First-principles data

| compound | space group | functional | remark | net spin moment [μ_B/atom] | measured |
|---|---|---|---|---|---|
| Pt3Cu4 | R-3m | DFT-r2SCAN | - | 0.0 | - |
| nickel copper germanide NiCuGe | P6_3/mmc, no. 194 | DFT-r2SCAN | - | 0.0 | - |
| intermetallic LiMgRuAl | F-43m, no. 216 | DFT-r2SCAN | - | 0.0 | - |
| Y4As2Se3 | P-3m1, no. 164 | r²SCAN+D4 | - | 0.0 | - |
| nickel vanadium oxide NiV2O4 | Imma, no. 74 | DFT-r2SCAN | - | 0.3 | - |
| strontium oxide SrO2 | C2/c, no. 15 | HSEsol | - | 0.0 | - |
| Y3OsO7 | Cmcm | DFT-r2SCAN | - | 0.0 | - |
| Ni2O3 | C2/m | r²SCAN+U | - | 0.0 | - |
| aluminum oxide Al5O8 | P6_3mc, no. 186 | DFT-r2SCAN | the magnetic order is undecided | 0.1 | - |
| Li4O(OH)2 | I4/mmm | optB86b-vdW | - | 0.0 | - |
| indium tin bismuth telluride In4SnBi2Te | P4mm, no. 99 | r²SCAN+rVV10 | - | 0.0 | - |
| intermetallic Er8Os5Cu3 | Pm-3m, no. 221 | DFT-r2SCAN | 4f moments left out | 0.0 | - |
| molybdenum aluminum silicide MoAlSi | Fdd2, no. 43 | BEEF-vdW | - | 0.0 | - |
| silver scandium zirconium telluride AgScZr2Te6 | P-31m, no. 162 | DFT-r2SCAN | - | 0.0 | - |
| perovskite CuSeO3 | Pnma | r²SCAN+U | - | 0.2 | saturation moment per atom = 0.14 μB (powder, magnetometry) |
| lanthanum oxide La2O3 | P2_1/m, no. 11 | DFT-r2SCAN | - | 0.0 | - |
| scandium cadmium germanide Sc16CdGe11 | P-4, no. 81 | DFT-r2SCAN | the magnetic order is undecided | 0.1 | - |
| BaTa24Re10Ge4 | P4/mmm | r²SCAN+rVV10 | - | 0.0 | - |
| Ti8VB18 | P6/mmm | DFT-PBEsol | - | 0.0 | - |
| D019 Zr3Al | - | DFT-r2SCAN | - | 0.0 | - |
| Y2O2Te | I4/mmm, no. 139 | DFT-HSE06 | - | 0.0 | - |
| Ta4AsSe | P4mm, no. 99 | r²SCAN+rVV10 | - | 0.0 | - |
| CaZnSiO4 | Pnma, no. 62 | DFT-r2SCAN | - | 0.0 | - |
| gallium thorium telluride Ga6ThTe8 | P-3m1, no. 164 | r²SCAN+D4 | - | 0.0 | - |
| cadmium aluminum oxide Cd2Al2O5 | Cc, no. 9 | DFT-r2SCAN | - | 0.0 | - |
| MoReON3H2 | Pm, no. 6 | r²SCAN+rVV10 | - | 0.0 | - |
| niobium oxide Nb2O3 | R-3, no. 148 | DFT-r2SCAN | - | 0.0 | - |
| In3TaTe4 | I-43m | DFT-r2SCAN | - | 0.0 | - |
| RuGaAl | Fdd2 | DFT-HSE06 | - | 0.0 | - |
| SiO2 | I4/mmm, no. 139 | DFT-r2SCAN | - | 0.0 | - |
| CaY11Rh6Pt30 | P-3m1 | DFT-r2SCAN | the magnetic order is undecided | 0.0 | - |
| cesium cadmium arsenide CsCdAs | P4/nmm, no. 129 | r²SCAN+rVV10 | - | 0.0 | - |